Calculated properties

DFT-r2SCAN gives cubic perovskite PbSnO₃ (at p = 5 GPa) an atomic volume of 13.2 Å^3/atom. Measurements on PbSnO3 (Fd-3m) at ambient pressure find a volume of 15.39 Å³/atom (diffraction).